Q: What does DFT (r2SCAN) give for the neutral oxygen vacancy (Vac_O) in scheelite-type VScO4 [I41/a] (O-rich)?
A: The formation enthalpy is 3.87 eV.

Task: estimate the r2SCAN, from the Fermi surface result for Co3Fe2 [I4/mmm].
Answer: direction-averaged plasma frequency 6.80 eV

Task: estimate the DFT (r2SCAN) result for CdRh24Co23As24 [Pm].
Answer: mass density 10.10 g/cm³, energy relative to competing phases 142 meV per atom, cohesive energy (E_coh) 4.52 eV atom⁻¹ and DOS at E_F 0.52 per eV per atom

Task: estimate the r2SCAN+rVV10 result for VBa4N4 [P-1].
Answer: net magnetic moment μ 0.00 μB per atom

Task: estimate the r2SCAN+rVV10 result for Yb2InGe2 [P4/mbm].
Answer: shear modulus of elasticity 44 GPa and E 108 GPa

Q: What does DFT (r2SCAN) give for the (201) face of Zr2Y3N4 [C2/m]?
A: The surface energy is 1.57 J/m^2.

Experiment gives Co0.5Zn0.5Fe2O4 (alloy, Fd-3m) a saturation moment per atom of 0.8286 μB (nanostructure, 4 K, VSM to 10 T).
Q: What does r2SCAN+U give for Fe4CoZnO8 [F-43m]?
A: The net magnetic moment μ is 1.21 μB per atom.

Q: What does DFT (r2SCAN) give for TcZr3 [Immm]?
A: The net magnetic moment μ is 0.00 μB per atom.

Task: estimate the r2SCAN+rVV10 result for the neutral cadmium vacancy (V_Cd) in Cd3Te2S [Fdd2] (Cd-rich).
Answer: formation enthalpy 2.76 eV

Task: estimate the DFT (r2SCAN) result for the (310) face of Zn16Si16Sb31N [C2] (remark: perhaps lowered by a distortion).
Answer: surface energy 0.65 J/m^2

Q: What does GW (G0W0@r2SCAN) give for Al7AsTe16O44 [P1] (start: r²SCAN)?
A: The computed energy band gap is 4.53 eV.

Task: estimate the DFT (r2SCAN) result for the (110) face of FeCo2Si [Fm-3m].
Answer: r2SCAN molecular adsorption energy of H2 -0.15 eV

Task: estimate the DFT (r2SCAN) result for ScHfSb [I4/mmm].
Answer: V/N 22.7 Å³/atom

Q: What does r2SCAN+rVV10 give for NaTaSe2 [P63/mmc]?
A: The computed E_g (direct) is 1.46 eV.

Q: What does DFT (r2SCAN) give for the (100) surface of HoP [Fm-3m]?
A: The r2SCAN molecular adsorption energy of NH3 is -0.87 eV.

Q: What does r2SCAN+rVV10 give for ordered Zr0.2Ti0.8Be [P4/mmm]?
A: The mass density is 4.15 g/cm³, the energy relative to competing phases is 43 meV per atom, the cohesive energy (E_coh) is 4.65 eV atom⁻¹ and the DOS at E_F is 0.21 per eV per atom.